First-principles data

CaO2Sr(100) surface [I4_1/amd]
functional: r²SCAN
valence band maximum below the vacuum level: 3.90 eV

In7N8Y [Cm]
functional: r²SCAN
hydrogenic donor ionization energy ED: 6.1 meV
aB* of a hydrogen-like donor: 89.5 Å
static dielectric constant for point-charge screening: 13.2

P4S7 [P21/c]
functional: r²SCAN+rVV10
depth of the in-gap state of the self-trapped hole: 0.60 eV
self-trapped hole (STH) binding energy: 0.077 eV

C2SiZr4 [P6_3/mmc]
functional: r²SCAN
calculated density: 5.92 g cm⁻³
formation energy with respect to competing phases: 179 meV atom⁻¹
cohesive energy (E_coh): 6.86 eV per atom
N(EF): 0.43 per eV per atom

V4W3Al [R3m]
functional: r²SCAN
formation energy per atom: -0.12 eV per atom

AgCuS (silver copper sulfide) [Cmcm]
functional: HSE06
computed Eg^dir: 1.20 eV
computed Eg^SOC: 1.20 eV
calculated density: 5.86 g cm⁻³
formation energy with respect to competing phases: -7 meV atom⁻¹
experiment: density = 6.26 g/cm³ (stromeyerite, from X-ray cell); AgCuS (room-temperature orthorhombic (beta), Cmc21): band gap = 1.25 eV (powder, 300 K, diffuse reflectance), band gap = 0.9 eV (optical diffuse reflectance)

O14S4Te [P2_1/c]
functional: r²SCAN+rVV10
computed Eg: 4.09 eV

O6PrSbTi [P312]
functional: r²SCAN
formation energy per atom: -2.80 eV per atom

GeMnZr [Pnma]
functional: r²SCAN
mean atomic volume: 17.1 Å³/atom

C3Ti2Zr2(101) surface [C2/m]
functional: r²SCAN
surface energy: 1.99 J m-2

BiSbTe3 [R3m]
functional: rev-vdW-DF2
mean atomic volume: 33.8 Å³/atom

WBe16Sn7Ge8As32 [P-4]
functional: r²SCAN
calculated density: 5.13 g cm⁻³
formation energy with respect to competing phases: 45 meV atom⁻¹
cohesive energy (E_coh): 3.55 eV per atom